Calculated properties

compound, space group, system, theory, remark, result, measured
In2 Se6 Zn3, R3, "Pb_In center (site 2 of 2), 1 in 6", LDA, doubtful: it includes the strain energy of another functional's geometry, substitution energy 1.28 eV, -
ZrIr2Zn, Fm-3m, "(110) surface, 4.4 Å film", r2SCAN, -, E_surf 1.92 J m⁻², -
PdNi7, Fm-3m, "Cd substituting for Pd, 1 in 4", optPBE-vdW, -, D(E) averaged from about 0.4 eV below to about 0.4 eV above EF 1.510 states/eV per atom; maximum local spin moment 0.663 μ_B, -
Co4 Fe1 Hf1, F-43m, "Au_Co center, 1 in 16", r2SCAN, -, lattice constant a 6.778 angstrom; average distance from the impurity site to the 6 nearest atoms 2.516 angstrom; ΔV_atom/V_atom 3.152 %, -
Ge1 Pd1 S1, Pca21, "neutral V_Ge center, 24-atom cell", HSE06, -, theoretical gap between the highest occupied and lowest unoccupied levels 0.044 eV, -
Pb2RuBiO6, -, "(001) film, about 8 Å thick (on the ordered crystal's own axes), with Sr for the outermost Pb", PBEsol, -, magnetic moment per atom 0.30 μB per atom, -
Al2 Ga1 P1 Sb2, Imm2, "(100) surface plane, 4.2 Å film", HSE06, -, theoretical minimum vertical band gap 2.336 eV, -
Fe1 Pb1 Rh4 Sn1 Zn1, I-4m2, -, optB88-vdW, -, D(E) averaged from about 0.4 eV below to about 0.4 eV above EF 0.667 states/eV per atom; spin polarisation near the Fermi level -52.74 %; maximum local spin moment 3.020 μ_B, -
Ca1 Cl6 Sb1 Tl1, P312, "(11-20) surface plane, 3.5 Å film", PBEsol, -, E_surf 0.22 J m⁻², -
HfNb7C6Si2, P3m1, -, r²SCAN+SOC, -, D(E) averaged from about 0.4 eV below to about 0.4 eV above EF 0.390 states/eV per atom, -
Al4 Co1 Ru3, P4/mmm, "neutral V_Al center (8-fold site), 32-atom cell", r2SCAN, -, average displacement of first-nearest-neighbor atoms away from the defect site -0.069 angstrom; largest displacement of a host atom 0.098 angstrom, -
LuAlO3, Pnma, -, r2SCAN, -, lattice constant a 5.331 angstrom; b-axis length 7.310 angstrom; lattice parameter c 5.104 angstrom; mass density 8.346 g/cm^3; ⟨dNN⟩ 1.960 angstrom; minimum interatomic distance 1.896 angstrom, "a = 5.332 Å (on the paper's own axes), density 8.34 g/cm³ (perovskite, single crystal)"
ordered Si0.5Ge0.5, R3m, "neutral V_Si center (site 1 of 8), 48-atom cell", r2SCAN, -, theoretical gap between the highest occupied and lowest unoccupied levels 0.000 eV, -
Cu1 Y3 Zn2, P4/mmm, "(101) surface plane, 6.6 Å film", PBEsol, -, E_surf 1.35 J m⁻², -
L12 CrPt3, Pm-3m, "Cu substituting for Cr, 1 in 8", r2SCAN, -, D(E) averaged from about 0.4 eV below to about 0.4 eV above EF 1.086 states/eV per atom; spin polarisation near the Fermi level 43.96 %; maximum local spin moment 3.145 μ_B, -
Ca2Ir3NiGe4, C222, -, LDA, -, D(E) averaged from about 0.4 eV below to about 0.4 eV above EF 0.558 states/eV per atom, -
Ag1 Ga5 Mg4, P4/mmm, "(101) surface plane, 11.9 Å film", r2SCAN, "doubtful: the cells may differ in a second way, such as a distortion that only some of them made, so their differences needn't come from the stated change", E_surf 0.75 J m⁻², -
C1 Ge2 Si3, C2221, "neutral C_Si center (next to 1 C), 24-atom cell, from the pure elements", vdW-DF3-opt2, doubtful: it includes the strain energy of another functional's geometry, E_form 2.41 eV, -
titanium disilicide, P3212, "Nb_Ti center, 1 in 9", LDA, doubtful: it includes the strain energy of another functional's geometry, substitution energy -0.07 eV, -
lanthanum iodide, Cmcm, "nanosheet, 2 layers", r²SCAN+D3(BJ), -, electron affinity 3.86 eV, -
Au2 Ga2 Sn1, P63/mmc, "(0001) surface plane, 19.1 Å film", PBEsol, -, electron work function 4.18 eV, -
Bi2 Ca2 S1 Sr2, I4/mmm, -, PET-MAD-S 1.6 (machine-learned potential), -, bulk modulus B0 35 GPa, -
In2 Nb5, C2/m, "(100) surface plane, 9.9 Å film", r²SCAN+SOC, -, D(E) averaged from about 0.2 eV below to about 0.2 eV above EF 0.767 states/eV per atom, -
Al2 Cu1 Ti3, P2/m, "(001) surface plane, 13.7 Å film", vdW-DF3-opt2, -, electron work function 4.44 eV, -